Simulation summary

AM05 gives RbBrF2 [R-3m] a volume of 28.3 Å³/atom. rev-vdW-DF2 gives trigonal Bi6SeTe8 [P3m1, #156] a volume of 34.0 Å³/atom. SevenNet-l3i5 (machine-learned potential) predicts that tetragonal DyCd3 [I4/mmm, #139] (+1.2% axial strain in the [110] direction) (remark: doubtful) has a volume of 23.3 Å³/atom. HSE gives trigonal In2AuNi2 [P3m1, #156] (at a pressure of 16 GPa) a volume of 15.2 Å³/atom. GGA-PBEsol predicts that monoclinic SnAg2SbSe4 [P2/m, #10] ((001) biaxial strain, ε = -2.4%) has a volume of 22.0 Å³/atom. LDA+U predicts that BaNiTe2O8 [R-3] (spins parallel) has a volume of 13.4 Å³/atom. GGA-PBEsol gives Ca3Hg2AsP3 [Cm] a volume of 21.9 Å³/atom. GGA-PBEsol gives orthorhombic In3B2PAs4 [Imm2, #44] a volume of 21.1 Å³/atom. rev-vdW-DF2 gives trigonal Al3Ga5Se5S3 [P3m1, #156] (+0.75% axial strain in the [1-100] direction) a volume of 23.9 Å³/atom. HSE gives Y5N [R-3m] (-0.75% uniaxial strain along [1-100]) a volume of 26.8 Å³/atom. r²SCAN predicts that tetragonal Co8Ru4W2MoNb [I4mm, #107] has a volume of 12.4 Å³/atom. N12 gives hexagonal CuBa2LiP2 [P-6m2, #187] a volume of 23.2 Å³/atom. GGA-PBEsol gives tetragonal Ta2SrO6 [P4/mmm, #123] ((001) biaxial strain, ε = -1%) a volume of 13.5 Å³/atom. Measurements on unstrained Ta2SrO6 (Pnma) find a volume of 13.12 Å³/atom (diffraction). r²SCAN predicts that Bi2SeO6 [Cmce] has a volume of 12.5 Å³/atom. SevenNet-0 (machine-learned potential) gives tetragonal Ni9Mn2Sb [P4/mmm, #123] a volume of 11.8 Å³/atom. PET-OMat-S (machine-learned potential) gives tetragonal CoY3O [P4/mbm, #127] a volume of 20.8 Å³/atom.